Simulation summary

Calculations on SiO2 (P6222) (+2% biaxial strain in the (11-20) plane) with BKS (force field) yield a volume of 14.0 Å³/atom. In the lab, unstrained SiO2 (P6222) shows a volume of 13.23 Å³/atom (diffraction).